Relaxed structures from a DFT study of Pd on Mo's site in MoTe2 (P63/mmc)

They can include metastable forms and reference structures, such as a clean host or a free molecule. Learned potentials proposed many of the starting structures, and made any amorphous part.

A periodic cell (Mo37PdTe76, charge -2, atomic moments summing to 1.8 μB), relaxed in r2SCAN+rVV10 with forces of up to 0.12 eV/Å left:
114
Lattice="-12.3977 -9.2029 0 -14.1688 6.1353 0 -7.0844 0 -14.1809" pbc="T T T"
Te -17.499 -8.264 -12.512
Te -28.205 -2.115 -12.512
Te -10.705 -2.103 -12.469
Te -17.738 -2.023 -12.459
Te -12.48 0.971 -12.508
Te -9.052 0.959 -12.506
Te -17.635 4.037 -12.485
Te -21.256 4.096 -12.452
Te -26.511 -5.148 -12.42
Te -22.958 -5.102 -12.379
Te -24.746 -2.054 -12.415
Te -14.212 -2.082 -12.413
Te -21.213 -2.045 -12.415
Te -26.593 0.987 -12.432
Te -23.037 1.037 -12.442
Te -19.485 1.027 -12.42
Te -15.946 1.002 -12.428
Te -16.026 -5.129 -12.338
Te -19.474 -5.315 -12.093
Pd -19.472 -7.895 -10.86
Mo -15.703 -7.282 -10.661
Mo -8.96 -1.073 -10.693
Mo -10.83 2 -10.656
Mo -21.268 2.064 -10.655
Mo -19.374 5.046 -10.697
Mo -28.299 -4.114 -10.65
Mo -24.768 -4.094 -10.621
Mo -14.162 -4.121 -10.621
Mo -26.544 -1.062 -10.631
Mo -22.989 -0.976 -10.631
Mo -19.461 -1.004 -10.603
Mo -15.977 -1.022 -10.623
Mo -12.427 -1.025 -10.646
Mo -24.826 2.025 -10.641
Mo -14.153 1.989 -10.635
Mo -17.693 2.054 -10.64
Mo -21.272 -3.964 -10.532
Mo -17.742 -3.89 -10.545
Te -17.67 -8.145 -8.986
Te -8.881 1.074 -8.989
Te -15.985 -5.174 -8.881
Te -21.255 4.142 -8.908
Te -14.14 4.055 -8.85
Te -23.018 -5.146 -8.829
Te -12.404 -5.147 -8.831
Te -28.241 -2.118 -8.782
Te -14.191 -2.073 -8.847
Te -10.66 -2.06 -8.847
Te -24.751 -2.047 -8.84
Te -21.252 -1.953 -8.768
Te -15.942 1.022 -8.837
Te -12.448 0.964 -8.783
Te -23.027 1.06 -8.839
Te -19.493 1.07 -8.847
Te -17.677 4.086 -8.836
Te -17.709 -1.947 -8.729
Te -19.487 -4.899 -8.636
Te -19.481 -7.156 -5.353
Te -21.259 -4.084 -5.357
Te -17.699 -4.087 -5.356
Te -8.859 -1.022 -5.351
Te -5.314 -1.019 -5.351
Te -15.937 -7.156 -5.342
Te -12.396 -7.159 -5.332
Te -24.796 -4.088 -5.342
Te -14.167 -4.09 -5.343
Te -10.633 -4.09 -5.339
Te -23.031 -1.021 -5.336
Te -19.482 -1.017 -5.343
Te -15.93 -1.02 -5.336
Te -12.398 -1.03 -5.337
Te -21.259 2.046 -5.347
Te -17.712 2.045 -5.343
Te -14.169 2.049 -5.341
Te -10.624 2.044 -5.35
Te -15.937 5.111 -5.337
Mo -19.478 -5.102 -3.563
Mo -7.088 -2.045 -3.552
Mo -8.854 1.021 -3.552
Mo -14.169 -8.182 -3.538
Mo -23.024 -5.114 -3.546
Mo -15.935 -5.107 -3.541
Mo -12.4 -5.113 -3.537
Mo -8.861 -5.108 -3.543
Mo -14.166 -2.052 -3.537
Mo -24.795 -2.048 -3.534
Mo -21.254 -2.043 -3.547
Mo -17.708 -2.046 -3.549
Mo -10.625 -2.047 -3.54
Mo -19.487 1.028 -3.546
Mo -15.939 1.025 -3.542
Mo -12.398 1.021 -3.548
Mo -5.315 1.024 -3.549
Mo -17.714 4.09 -3.548
Mo -14.167 4.09 -3.54
Te -21.247 -4.094 -1.757
Te -19.478 -1.02 -1.753
Te -5.318 -1.023 -1.755
Te -10.623 2.041 -1.754
Te -7.086 2.055 -1.759
Te -15.945 -7.152 -1.749
Te -12.398 -7.158 -1.733
Te -24.791 -4.097 -1.741
Te -17.711 -4.088 -1.748
Te -14.162 -4.095 -1.73
Te -10.632 -4.092 -1.734
Te -7.089 -4.088 -1.746
Te -23.019 -1.018 -1.744
Te -15.94 -1.023 -1.746
Te -12.395 -1.021 -1.744
Te -8.851 -1.021 -1.749
Te -17.714 2.045 -1.75
Te -14.165 2.044 -1.744
Te -15.944 5.109 -1.744

A periodic cell (Mo37PdTe76, atomic moments summing to 1.8 μB), relaxed in r2SCAN+rVV10 with forces of up to 0.13 eV/Å left:
114
Lattice="-12.3977 -9.2029 0 -14.1688 6.1353 0 -7.0844 0 -14.1809" pbc="T T T"
Te -28.263 -2.104 -12.494
Te -10.691 -2.071 -12.463
Te -21.252 -1.999 -12.486
Te -17.737 -1.998 -12.503
Te -12.471 0.971 -12.5
Te -17.679 4.064 -12.475
Te -26.564 -5.146 -12.421
Te -23.04 -5.123 -12.425
Te -15.976 -5.144 -12.4
Te -24.78 -2.054 -12.429
Te -14.204 -2.069 -12.417
Te -26.583 0.998 -12.434
Te -23.044 1.03 -12.43
Te -19.5 1.032 -12.416
Te -15.962 1.007 -12.43
Te -21.273 4.098 -12.437
Te -17.645 -8.205 -12.347
Te -19.501 -5.104 -12.32
Te -8.932 1.015 -12.332
Pd -19.476 -7.23 -10.638
Mo -15.756 -7.243 -10.636
Mo -28.341 -4.104 -10.638
Mo -24.801 -4.097 -10.638
Mo -14.178 -4.119 -10.635
Mo -21.338 -3.949 -10.637
Mo -17.696 -3.925 -10.637
Mo -26.563 -1.055 -10.636
Mo -8.94 -1.127 -10.636
Mo -23 -1.015 -10.636
Mo -19.485 -1.037 -10.636
Mo -15.998 -1.041 -10.635
Mo -12.421 -1.022 -10.635
Mo -24.827 2.041 -10.636
Mo -14.174 1.988 -10.636
Mo -10.84 2.012 -10.636
Mo -21.281 2.062 -10.636
Mo -17.711 2.057 -10.636
Mo -19.426 5 -10.638
Te -19.501 -5.106 -8.955
Te -17.646 -8.207 -8.929
Te -15.975 -5.145 -8.872
Te -14.203 -2.069 -8.852
Te -19.501 1.03 -8.856
Te -8.931 1.016 -8.943
Te -14.166 4.058 -8.854
Te -23.04 -5.122 -8.849
Te -12.412 -5.14 -8.837
Te -28.262 -2.106 -8.78
Te -24.777 -2.056 -8.845
Te -10.691 -2.073 -8.808
Te -21.253 -2 -8.788
Te -17.737 -2 -8.769
Te -23.042 1.029 -8.842
Te -15.96 1.008 -8.84
Te -12.47 0.972 -8.771
Te -21.271 4.1 -8.837
Te -17.68 4.065 -8.801
Te -19.479 -7.157 -5.346
Te -15.938 -7.157 -5.343
Te -12.395 -7.156 -5.339
Te -24.797 -4.088 -5.341
Te -21.251 -4.088 -5.346
Te -17.71 -4.091 -5.346
Te -14.169 -4.089 -5.342
Te -10.627 -4.091 -5.339
Te -23.026 -1.021 -5.338
Te -19.482 -1.018 -5.34
Te -15.936 -1.02 -5.34
Te -12.399 -1.026 -5.339
Te -8.858 -1.018 -5.346
Te -5.311 -1.019 -5.344
Te -21.256 2.044 -5.342
Te -17.711 2.046 -5.341
Te -10.624 2.046 -5.349
Te -14.171 2.052 -5.339
Te -15.937 5.112 -5.338
Mo -7.086 -2.044 -3.551
Mo -14.167 -8.178 -3.545
Mo -23.024 -5.112 -3.549
Mo -19.479 -5.112 -3.549
Mo -15.939 -5.111 -3.546
Mo -12.398 -5.111 -3.544
Mo -8.856 -5.112 -3.541
Mo -24.795 -2.044 -3.542
Mo -21.253 -2.043 -3.545
Mo -17.709 -2.045 -3.548
Mo -14.169 -2.046 -3.541
Mo -10.625 -2.044 -3.545
Mo -19.483 1.027 -3.545
Mo -15.939 1.026 -3.543
Mo -12.397 1.026 -3.549
Mo -8.854 1.026 -3.549
Mo -5.313 1.025 -3.545
Mo -17.71 4.092 -3.544
Mo -14.167 4.095 -3.539
Te -21.251 -4.092 -1.754
Te -19.479 -1.021 -1.751
Te -12.396 -1.018 -1.751
Te -8.852 -1.02 -1.753
Te -5.316 -1.024 -1.752
Te -10.625 2.045 -1.753
Te -7.085 2.048 -1.75
Te -15.938 -7.156 -1.748
Te -12.396 -7.157 -1.746
Te -24.79 -4.089 -1.744
Te -17.71 -4.09 -1.749
Te -14.167 -4.092 -1.744
Te -10.628 -4.09 -1.744
Te -7.085 -4.087 -1.747
Te -23.024 -1.024 -1.743
Te -15.941 -1.021 -1.748
Te -17.711 2.047 -1.748
Te -14.166 2.046 -1.747
Te -15.942 5.118 -1.744

A periodic cell (Mo37PdTe76, charge +2), relaxed in r2SCAN+rVV10:
114
Lattice="-12.3977 -9.2029 0 -14.1688 6.1353 0 -7.0844 0 -14.1809" pbc="T T T"
Te -23.068 -5.078 -12.462
Te -28.311 -2.044 -12.458
Te -21.275 -1.975 -12.468
Te -17.718 -1.995 -12.46
Te -10.656 -2.025 -12.476
Te -12.414 1.032 -12.472
Te -21.266 4.083 -12.472
Te -17.68 4.075 -12.487
Te -17.651 -8.263 -12.38
Te -26.583 -5.106 -12.424
Te -15.972 -5.108 -12.427
Te -19.542 -5.011 -12.388
Te -24.815 -2.024 -12.435
Te -14.17 -2.027 -12.422
Te -26.583 1.049 -12.435
Te -23.056 1.046 -12.428
Te -19.498 1.047 -12.418
Te -15.949 1.037 -12.43
Te -8.794 1.08 -12.259
Mo -15.878 -7.183 -10.635
Pd -19.254 -7.015 -10.636
Mo -28.372 -4.078 -10.635
Mo -24.808 -4.071 -10.635
Mo -14.189 -4.083 -10.635
Mo -21.396 -3.969 -10.636
Mo -17.735 -4.005 -10.636
Mo -8.882 -1.138 -10.635
Mo -26.575 -1 -10.635
Mo -23.038 -1.001 -10.636
Mo -19.488 -1.015 -10.636
Mo -15.955 -1.011 -10.636
Mo -12.375 -0.986 -10.636
Mo -14.162 2.038 -10.635
Mo -24.818 2.095 -10.635
Mo -21.284 2.086 -10.635
Mo -17.71 2.089 -10.635
Mo -10.748 2.12 -10.635
Mo -19.451 4.942 -10.636
Te -8.794 1.08 -9.014
Te -17.653 -8.263 -8.892
Te -19.542 -5.011 -8.883
Te -19.497 1.046 -8.852
Te -23.066 -5.077 -8.809
Te -15.972 -5.107 -8.843
Te -12.413 -5.085 -8.834
Te -28.312 -2.043 -8.812
Te -24.813 -2.024 -8.836
Te -21.275 -1.975 -8.805
Te -17.718 -1.996 -8.813
Te -14.169 -2.028 -8.849
Te -10.656 -2.025 -8.795
Te -23.055 1.046 -8.842
Te -15.947 1.036 -8.84
Te -12.413 1.032 -8.799
Te -21.265 4.083 -8.799
Te -17.681 4.076 -8.783
Te -14.185 4.097 -8.847
Te -19.477 -7.16 -5.342
Te -15.94 -7.16 -5.342
Te -12.396 -7.157 -5.342
Te -24.799 -4.09 -5.34
Te -21.251 -4.086 -5.344
Te -17.711 -4.091 -5.346
Te -14.17 -4.089 -5.341
Te -10.626 -4.092 -5.337
Te -23.028 -1.02 -5.338
Te -19.482 -1.018 -5.341
Te -15.939 -1.021 -5.343
Te -12.397 -1.024 -5.341
Te -8.853 -1.017 -5.341
Te -5.311 -1.022 -5.334
Te -21.258 2.043 -5.337
Te -17.712 2.046 -5.337
Te -14.17 2.049 -5.342
Te -10.617 2.04 -5.348
Te -15.939 5.112 -5.336
Mo -23.023 -5.115 -3.552
Mo -12.396 1.025 -3.55
Mo -14.166 -8.177 -3.546
Mo -19.481 -5.114 -3.549
Mo -15.942 -5.113 -3.546
Mo -12.399 -5.114 -3.545
Mo -8.858 -5.115 -3.538
Mo -24.797 -2.044 -3.544
Mo -21.254 -2.043 -3.546
Mo -17.712 -2.045 -3.549
Mo -14.171 -2.044 -3.545
Mo -10.625 -2.044 -3.546
Mo -7.087 -2.047 -3.544
Mo -19.484 1.025 -3.543
Mo -15.94 1.022 -3.545
Mo -8.851 1.025 -3.543
Mo -5.312 1.025 -3.541
Mo -17.709 4.092 -3.539
Mo -14.171 4.09 -3.541
Te -24.791 -4.093 -1.751
Te -21.252 -4.091 -1.757
Te -17.713 -4.09 -1.752
Te -14.169 -4.088 -1.75
Te -19.482 -1.022 -1.751
Te -12.397 -1.019 -1.753
Te -10.626 2.044 -1.753
Te -15.934 -7.157 -1.746
Te -12.395 -7.157 -1.746
Te -10.631 -4.088 -1.745
Te -7.086 -4.091 -1.744
Te -23.026 -1.028 -1.743
Te -15.943 -1.023 -1.75
Te -8.855 -1.021 -1.749
Te -5.315 -1.022 -1.748
Te -17.709 2.044 -1.747
Te -14.167 2.043 -1.749
Te -7.083 2.049 -1.746
Te -15.939 5.122 -1.744

A periodic cell (Mo37PdTe76, charge -3, atomic moments summing to 0.9 μB), relaxed in r2SCAN+rVV10:
114
Lattice="-12.3977 -9.2029 0 -14.1688 6.1353 0 -7.0844 0 -14.1809" pbc="T T T"
Te -17.485 -8.271 -12.525
Te -28.209 -2.113 -12.51
Te -10.701 -2.109 -12.475
Te -17.727 -2.02 -12.457
Te -12.461 0.972 -12.491
Te -9.043 0.958 -12.5
Te -17.623 4.036 -12.486
Te -26.505 -5.149 -12.414
Te -22.957 -5.098 -12.398
Te -24.738 -2.054 -12.411
Te -14.208 -2.077 -12.41
Te -21.203 -2.05 -12.401
Te -26.594 0.986 -12.426
Te -23.029 1.035 -12.438
Te -19.475 1.029 -12.417
Te -15.939 1.003 -12.429
Te -21.248 4.096 -12.444
Te -16.016 -5.122 -12.344
Te -19.45 -5.33 -12.074
Pd -19.458 -7.953 -10.861
Mo -15.697 -7.263 -10.661
Mo -8.968 -1.094 -10.693
Mo -10.811 2.035 -10.652
Mo -21.259 2.061 -10.652
Mo -19.355 5.03 -10.697
Mo -28.294 -4.113 -10.648
Mo -24.753 -4.1 -10.621
Mo -14.166 -4.114 -10.62
Mo -17.731 -3.893 -10.552
Mo -26.541 -1.07 -10.629
Mo -22.983 -0.977 -10.628
Mo -19.436 -1.001 -10.602
Mo -15.978 -1.013 -10.622
Mo -12.415 -1.036 -10.642
Mo -24.826 2.029 -10.638
Mo -14.152 1.987 -10.631
Mo -17.681 2.055 -10.636
Mo -21.285 -4.003 -10.538
Te -17.662 -8.153 -8.984
Te -8.866 1.074 -8.994
Te -15.98 -5.172 -8.884
Te -21.247 4.142 -8.913
Te -14.135 4.056 -8.853
Te -23.018 -5.139 -8.812
Te -12.405 -5.148 -8.834
Te -28.244 -2.114 -8.783
Te -14.189 -2.07 -8.843
Te -10.654 -2.064 -8.835
Te -24.745 -2.046 -8.841
Te -21.237 -1.974 -8.782
Te -15.936 1.022 -8.829
Te -12.429 0.968 -8.792
Te -23.021 1.058 -8.838
Te -19.485 1.068 -8.845
Te -17.668 4.085 -8.831
Te -19.474 -4.923 -8.652
Te -17.703 -1.953 -8.729
Te -19.48 -7.157 -5.354
Te -21.258 -4.084 -5.361
Te -17.702 -4.087 -5.36
Te -8.859 -1.023 -5.35
Te -5.313 -1.02 -5.352
Te -10.623 2.043 -5.35
Te -15.936 -7.154 -5.345
Te -12.396 -7.158 -5.334
Te -24.796 -4.087 -5.34
Te -14.167 -4.09 -5.347
Te -10.634 -4.091 -5.339
Te -23.03 -1.021 -5.337
Te -19.483 -1.017 -5.346
Te -15.93 -1.021 -5.338
Te -12.398 -1.029 -5.338
Te -21.26 2.046 -5.348
Te -17.712 2.045 -5.343
Te -14.168 2.049 -5.342
Te -15.936 5.111 -5.338
Mo -19.478 -5.102 -3.564
Mo -17.709 -2.047 -3.552
Mo -7.086 -2.044 -3.551
Mo -8.853 1.02 -3.552
Mo -5.314 1.023 -3.55
Mo -14.169 -8.18 -3.538
Mo -23.024 -5.114 -3.546
Mo -15.936 -5.106 -3.542
Mo -12.401 -5.112 -3.538
Mo -8.862 -5.109 -3.543
Mo -14.167 -2.053 -3.538
Mo -24.794 -2.046 -3.533
Mo -21.253 -2.043 -3.547
Mo -10.626 -2.047 -3.539
Mo -19.488 1.026 -3.546
Mo -15.939 1.025 -3.542
Mo -12.398 1.022 -3.548
Mo -17.714 4.091 -3.547
Mo -14.167 4.088 -3.539
Te -21.246 -4.093 -1.755
Te -19.477 -1.021 -1.752
Te -5.318 -1.022 -1.752
Te -10.622 2.041 -1.753
Te -7.083 2.055 -1.759
Te -15.945 -7.15 -1.75
Te -12.398 -7.157 -1.731
Te -24.79 -4.096 -1.74
Te -17.713 -4.087 -1.749
Te -14.163 -4.095 -1.73
Te -10.634 -4.092 -1.731
Te -7.089 -4.088 -1.745
Te -23.018 -1.018 -1.742
Te -15.941 -1.024 -1.746
Te -12.397 -1.021 -1.743
Te -8.85 -1.021 -1.748
Te -17.715 2.044 -1.749
Te -14.165 2.043 -1.741
Te -15.943 5.111 -1.742

A periodic cell (Mo37PdTe76, charge -1, atomic moments summing to 0.9 μB), relaxed in r2SCAN+rVV10 with forces of up to 0.12 eV/Å left:
114
Lattice="-12.3977 -9.2029 0 -14.1688 6.1353 0 -7.0844 0 -14.1809" pbc="T T T"
Te -28.254 -2.1 -12.491
Te -10.684 -2.07 -12.473
Te -21.235 -1.958 -12.49
Te -17.712 -1.959 -12.51
Te -12.435 0.977 -12.503
Te -17.652 4.074 -12.479
Te -26.537 -5.139 -12.415
Te -23.004 -5.116 -12.418
Te -15.98 -5.146 -12.394
Te -14.185 -2.067 -12.403
Te -24.756 -2.038 -12.422
Te -26.586 0.999 -12.435
Te -23.043 1.05 -12.427
Te -15.924 1.025 -12.437
Te -19.467 1.062 -12.404
Te -21.257 4.086 -12.439
Te -17.669 -8.22 -12.318
Te -19.476 -5.037 -12.324
Te -8.865 1.006 -12.309
Mo -15.753 -7.249 -10.635
Pd -19.452 -7.119 -10.636
Mo -28.32 -4.103 -10.636
Mo -24.774 -4.09 -10.637
Mo -14.176 -4.131 -10.633
Mo -21.314 -3.902 -10.638
Mo -17.674 -3.873 -10.637
Mo -8.928 -1.178 -10.636
Mo -26.549 -1.043 -10.634
Mo -22.978 -1 -10.636
Mo -19.457 -1.015 -10.636
Mo -15.979 -1.01 -10.635
Mo -12.398 -1.011 -10.634
Mo -24.845 2.047 -10.636
Mo -14.141 1.993 -10.636
Mo -10.806 2.01 -10.639
Mo -21.275 2.069 -10.637
Mo -17.651 2.08 -10.636
Mo -19.403 4.953 -10.635
Te -17.67 -8.219 -8.954
Te -19.477 -5.036 -8.95
Te -8.866 1.006 -8.971
Te -23.002 -5.117 -8.86
Te -15.981 -5.147 -8.877
Te -14.188 -2.065 -8.863
Te -19.466 1.062 -8.869
Te -14.139 4.064 -8.857
Te -12.414 -5.136 -8.831
Te -28.254 -2.102 -8.779
Te -10.683 -2.076 -8.797
Te -24.755 -2.041 -8.85
Te -21.237 -1.959 -8.783
Te -17.714 -1.961 -8.762
Te -15.925 1.026 -8.836
Te -12.431 0.979 -8.77
Te -23.04 1.05 -8.845
Te -21.256 4.085 -8.833
Te -17.651 4.075 -8.792
Te -10.624 2.045 -5.351
Te -19.479 -7.156 -5.346
Te -15.938 -7.161 -5.342
Te -12.396 -7.158 -5.338
Te -24.797 -4.088 -5.341
Te -21.252 -4.088 -5.344
Te -17.709 -4.09 -5.344
Te -14.171 -4.09 -5.341
Te -10.628 -4.093 -5.339
Te -23.026 -1.021 -5.338
Te -19.483 -1.019 -5.339
Te -15.937 -1.02 -5.339
Te -12.4 -1.026 -5.342
Te -8.858 -1.02 -5.348
Te -5.311 -1.019 -5.343
Te -21.258 2.04 -5.342
Te -17.714 2.046 -5.341
Te -14.171 2.052 -5.34
Te -15.936 5.113 -5.337
Mo -7.086 -2.045 -3.551
Mo -12.396 1.025 -3.551
Mo -8.853 1.026 -3.551
Mo -14.167 -8.179 -3.542
Mo -23.024 -5.113 -3.548
Mo -19.479 -5.111 -3.547
Mo -15.939 -5.113 -3.544
Mo -12.4 -5.111 -3.543
Mo -8.858 -5.114 -3.539
Mo -24.794 -2.044 -3.541
Mo -21.253 -2.043 -3.543
Mo -17.709 -2.044 -3.546
Mo -14.169 -2.045 -3.542
Mo -10.626 -2.044 -3.547
Mo -19.484 1.025 -3.543
Mo -15.94 1.026 -3.543
Mo -5.312 1.025 -3.544
Mo -17.71 4.092 -3.544
Mo -14.167 4.094 -3.539
Te -21.251 -4.093 -1.752
Te -12.397 -1.017 -1.751
Te -8.853 -1.02 -1.755
Te -5.317 -1.025 -1.751
Te -10.626 2.043 -1.754
Te -7.085 2.047 -1.75
Te -15.939 -7.158 -1.744
Te -12.397 -7.156 -1.743
Te -24.791 -4.09 -1.744
Te -17.71 -4.09 -1.747
Te -14.169 -4.091 -1.744
Te -10.63 -4.088 -1.744
Te -7.087 -4.088 -1.747
Te -23.025 -1.027 -1.739
Te -19.48 -1.023 -1.748
Te -15.941 -1.02 -1.746
Te -17.712 2.046 -1.747
Te -14.166 2.044 -1.745
Te -15.941 5.116 -1.742

A periodic cell (Mo37PdTe76, charge -1, atomic moments summing to 0.9 μB), relaxed in r2SCAN+rVV10 with forces of up to 0.13 eV/Å left:
114
Lattice="-12.3977 -9.2029 0 -14.1688 6.1353 0 -7.0844 0 -14.1809" pbc="T T T"
Te -28.27 -2.091 -12.48
Te -10.695 -2.08 -12.479
Te -21.237 -1.968 -12.487
Te -17.712 -1.969 -12.499
Te -12.44 0.978 -12.494
Te -17.653 4.078 -12.487
Te -26.534 -5.131 -12.412
Te -22.992 -5.135 -12.42
Te -15.952 -5.129 -12.418
Te -19.465 -5.011 -12.357
Te -14.192 -2.062 -12.401
Te -24.756 -2.048 -12.433
Te -26.585 0.993 -12.431
Te -23.043 1.041 -12.424
Te -15.931 1.03 -12.438
Te -19.467 1.058 -12.403
Te -21.258 4.085 -12.434
Te -17.689 -8.195 -12.307
Te -8.858 0.996 -12.299
Mo -15.76 -7.195 -10.635
Pd -19.477 -7.063 -10.638
Mo -28.328 -4.102 -10.635
Mo -24.757 -4.09 -10.638
Mo -14.18 -4.13 -10.632
Mo -21.304 -3.918 -10.64
Mo -17.633 -3.899 -10.637
Mo -8.949 -1.185 -10.635
Mo -26.537 -1.059 -10.635
Mo -22.99 -1.018 -10.637
Mo -19.464 -1.024 -10.636
Mo -15.986 -1.001 -10.633
Mo -12.403 -1.013 -10.633
Mo -24.846 2.041 -10.637
Mo -14.147 2 -10.635
Mo -10.779 1.996 -10.64
Mo -21.276 2.064 -10.636
Mo -17.653 2.087 -10.634
Mo -19.394 4.952 -10.636
Te -17.692 -8.196 -8.967
Te -8.861 0.998 -8.98
Te -22.991 -5.137 -8.861
Te -15.957 -5.13 -8.852
Te -19.468 -5.011 -8.921
Te -14.193 -2.062 -8.862
Te -19.467 1.056 -8.868
Te -14.135 4.072 -8.86
Te -12.412 -5.144 -8.837
Te -28.268 -2.091 -8.791
Te -24.756 -2.052 -8.841
Te -10.694 -2.09 -8.79
Te -21.24 -1.97 -8.788
Te -17.715 -1.973 -8.772
Te -23.044 1.04 -8.85
Te -15.93 1.03 -8.831
Te -12.435 0.98 -8.78
Te -21.257 4.084 -8.838
Te -17.653 4.082 -8.782
Te -10.625 2.043 -5.351
Te -19.479 -7.156 -5.346
Te -15.939 -7.161 -5.343
Te -12.396 -7.159 -5.34
Te -24.797 -4.09 -5.34
Te -21.252 -4.088 -5.344
Te -17.708 -4.091 -5.342
Te -14.17 -4.09 -5.341
Te -10.627 -4.094 -5.341
Te -23.025 -1.022 -5.339
Te -19.483 -1.02 -5.34
Te -15.937 -1.02 -5.338
Te -12.4 -1.026 -5.342
Te -8.858 -1.02 -5.347
Te -5.311 -1.019 -5.343
Te -21.257 2.04 -5.344
Te -17.713 2.045 -5.341
Te -14.171 2.051 -5.339
Te -15.936 5.112 -5.338
Mo -7.085 -2.045 -3.551
Mo -14.167 -8.179 -3.543
Mo -23.023 -5.114 -3.548
Mo -19.479 -5.112 -3.547
Mo -15.938 -5.114 -3.543
Mo -12.398 -5.112 -3.544
Mo -8.856 -5.114 -3.541
Mo -24.794 -2.044 -3.542
Mo -21.253 -2.044 -3.543
Mo -17.709 -2.045 -3.545
Mo -14.169 -2.045 -3.542
Mo -10.626 -2.044 -3.547
Mo -19.484 1.025 -3.543
Mo -15.939 1.026 -3.542
Mo -12.397 1.025 -3.549
Mo -8.853 1.026 -3.549
Mo -5.313 1.025 -3.543
Mo -17.71 4.092 -3.543
Mo -14.167 4.092 -3.538
Te -21.251 -4.093 -1.751
Te -12.397 -1.019 -1.751
Te -8.853 -1.021 -1.754
Te -10.627 2.043 -1.752
Te -15.938 -7.16 -1.744
Te -12.396 -7.157 -1.745
Te -24.792 -4.089 -1.744
Te -17.709 -4.091 -1.747
Te -14.167 -4.091 -1.744
Te -10.628 -4.09 -1.746
Te -7.086 -4.088 -1.747
Te -23.025 -1.027 -1.74
Te -19.481 -1.023 -1.748
Te -15.94 -1.021 -1.746
Te -5.317 -1.024 -1.75
Te -17.712 2.045 -1.747
Te -14.166 2.044 -1.743
Te -7.084 2.047 -1.749
Te -15.941 5.116 -1.742

A periodic cell (Mo37PdTe76, charge +1, atomic moments summing to 0.9 μB), relaxed in r2SCAN+rVV10:
114
Lattice="-12.3977 -9.2029 0 -14.1688 6.1353 0 -7.0844 0 -14.1809" pbc="T T T"
Te -23.072 -5.051 -12.474
Te -28.28 -2.057 -12.454
Te -21.257 -1.98 -12.478
Te -17.711 -2.013 -12.463
Te -10.629 -2.012 -12.478
Te -12.382 1.041 -12.476
Te -21.239 4.097 -12.452
Te -17.654 4.061 -12.484
Te -17.606 -8.262 -12.396
Te -26.565 -5.119 -12.414
Te -15.951 -5.115 -12.421
Te -19.547 -5.034 -12.364
Te -24.786 -2.011 -12.429
Te -14.149 -2.024 -12.407
Te -26.561 1.049 -12.433
Te -19.477 1.038 -12.413
Te -15.927 1.02 -12.438
Te -23.034 1.057 -12.431
Te -8.767 1.128 -12.251
Mo -15.845 -7.192 -10.635
Pd -19.18 -7.045 -10.634
Mo -28.349 -4.088 -10.634
Mo -24.796 -4.06 -10.636
Mo -14.166 -4.09 -10.635
Mo -21.414 -3.956 -10.637
Mo -17.718 -4.011 -10.635
Mo -8.873 -1.105 -10.636
Mo -26.555 -0.999 -10.635
Mo -23.001 -0.981 -10.636
Mo -19.474 -1.034 -10.636
Mo -15.959 -1.014 -10.635
Mo -12.34 -0.973 -10.636
Mo -14.148 2.006 -10.635
Mo -24.802 2.102 -10.636
Mo -21.264 2.077 -10.636
Mo -17.678 2.063 -10.635
Mo -10.747 2.165 -10.635
Mo -19.404 4.968 -10.635
Te -8.769 1.13 -9.022
Te -17.607 -8.262 -8.876
Te -19.548 -5.032 -8.905
Te -14.148 -2.023 -8.865
Te -19.478 1.036 -8.858
Te -14.165 4.085 -8.856
Te -23.071 -5.052 -8.799
Te -15.951 -5.114 -8.849
Te -12.391 -5.086 -8.837
Te -28.28 -2.054 -8.814
Te -24.785 -2.011 -8.843
Te -21.257 -1.981 -8.796
Te -17.711 -2.014 -8.807
Te -10.629 -2.012 -8.793
Te -15.926 1.02 -8.832
Te -12.383 1.039 -8.796
Te -23.034 1.059 -8.841
Te -21.24 4.098 -8.82
Te -17.653 4.06 -8.785
Te -19.479 -7.16 -5.341
Te -15.941 -7.159 -5.341
Te -12.396 -7.157 -5.343
Te -24.801 -4.09 -5.34
Te -21.254 -4.089 -5.342
Te -17.715 -4.091 -5.345
Te -14.173 -4.089 -5.342
Te -10.627 -4.091 -5.338
Te -23.028 -1.021 -5.338
Te -19.484 -1.017 -5.34
Te -15.94 -1.022 -5.342
Te -12.399 -1.025 -5.342
Te -8.854 -1.016 -5.342
Te -5.311 -1.023 -5.336
Te -21.259 2.043 -5.338
Te -17.714 2.046 -5.338
Te -14.171 2.049 -5.342
Te -10.617 2.042 -5.347
Te -15.939 5.111 -5.338
Mo -12.396 1.026 -3.552
Mo -14.166 -8.177 -3.548
Mo -23.025 -5.114 -3.549
Mo -19.483 -5.115 -3.547
Mo -15.944 -5.111 -3.547
Mo -12.401 -5.113 -3.546
Mo -8.859 -5.114 -3.538
Mo -24.797 -2.044 -3.543
Mo -21.255 -2.043 -3.545
Mo -17.713 -2.044 -3.548
Mo -14.171 -2.044 -3.545
Mo -10.626 -2.043 -3.546
Mo -7.086 -2.045 -3.545
Mo -19.485 1.026 -3.542
Mo -15.94 1.023 -3.546
Mo -8.851 1.025 -3.542
Mo -5.312 1.025 -3.541
Mo -17.709 4.092 -3.54
Mo -14.17 4.091 -3.541
Te -21.254 -4.092 -1.753
Te -17.716 -4.089 -1.751
Te -14.172 -4.091 -1.75
Te -19.483 -1.022 -1.75
Te -12.397 -1.018 -1.754
Te -10.627 2.044 -1.752
Te -15.934 -7.156 -1.748
Te -12.397 -7.157 -1.748
Te -24.792 -4.093 -1.749
Te -10.633 -4.089 -1.746
Te -7.087 -4.089 -1.745
Te -23.027 -1.027 -1.743
Te -15.943 -1.022 -1.75
Te -8.854 -1.023 -1.749
Te -5.315 -1.023 -1.748
Te -17.71 2.045 -1.748
Te -14.167 2.043 -1.749
Te -7.082 2.047 -1.745
Te -15.938 5.121 -1.744
